First-principles data

| Compound | Space group | System | Theory | Remark | Result | measured |
|---|---|---|---|---|---|---|
| Pb3SnS2Se2 | - | two-dimensional crystal | PBEsol | doubtful | valence band maximum below the vacuum level 4.48 eV | - |
| 2H-carborundum | P63mc | (10-10) facet, 5.3 Å film with H-terminated surfaces | PBEsol | - | valence band maximum below the vacuum level 5.05 eV | - |
| Lu4S5O | C2 | As substituting for S (site 3 of 3), 5% As | PBEsol | - | M_tot per cell 1 μ_B; maximum spin magnetic moment on a single atom 0.343 μ_B | - |
| B2AsSb | R3m | (11-20) surface, 8.9 Å film | HSE06@PBE | - | calculated E_gap 0.95 eV | - |
| ZrTiO4 | Pmma | - | r2SCAN | - | E_form -3.49 eV per atom | ZrTiO4 (orthorhombic alpha-PbO2 type, disordered, Pbcn): formation enthalpy = -2015 kJ/mol (powder, 298 K, oxide-melt solution calorimetry with tabulated oxide enthalpies) |
| PbBrI | R3m | two-dimensional crystal, layer number N = 1 | HSE06@PBE | - | calculated Eg (direct) 3.848 eV | - |
| Al12Ta | Im-3 | - | PET-OMat-S (machine-learned potential) | - | polycrystalline shear modulus in the Voigt-Reuss-Hill approximation 35.07 GPa; polycrystalline Young's modulus (Hill) 92.24 GPa; elastic stiffness constant C11 136.4 GPa; elastic stiffness constant C12 56.47 GPa; elastic stiffness constant C44 32.14 GPa; polycrystalline Poisson's ratio ν (Hill average) 0.315 | - |
| ordered W0.5Mo0.5N | Pmc21 | neutral N vacancy (next to 2 Mo and 4 W), supercell size: 32 atoms | optB88-vdW | - | electronic density of states near the Fermi level (within about 0.4 eV) 0.399 states/eV per atom | - |
| Al5GaN6 | P31m | (10-10) surface, 14.1 Å film | HSE06@PBE | - | valence band maximum below the vacuum level 6.77 eV | - |
| hexagonal trisodium antimonide | - | Na-site Sr (11-fold site), 1 in every 18 substituted | SCAN | - | calculated widest band gap in the vicinity of the Fermi level 0.779 eV; calculated HOMO-LUMO energy gap ΔEHL 0.000 eV | undoped Na3Sb (α, P63/mmc): band gap = 1.1 eV |
| ordered Cs0.5Rb0.5NiCl3 | P-6m2 | neutral Cl vacancy (site 2 of 2), pure-element reservoirs, 30-atom supercell | r2SCAN | - | formation energy E_f 2.68 eV | - |
| AlBN2 | Cm | (010) facet, film 6.8 angstroms in thickness | HSE06@PBE | - | calculated Eg (direct) 3.098 eV | - |
| CuBi | P63/mmc | (11-20) facet, film 8.8 angstroms in thickness | WC | - | surface energy 0.82 J/m^2 | - |
| rhombohedral antimony(III) selenide | - | two-dimensional crystal, layer number N = 1 | LDA | - | cleaving energy 0.31 J/m^2 | - |
| ordered Hf0.5Zr0.5SiO4 | I-4m2 | neutral antisite Zr on the Si sublattice (site 2 of 2), pure-element reservoirs, 36-atom supercell | MACE-MPA-0 (machine-learned potential) | - | formation energy E_f 1.87 eV | - |
| Ru2TaTi | P4/mmm | - | PET-MAD-S 1.6 (machine-learned potential) | - | volume per atom 15.3 Å3/atom | - |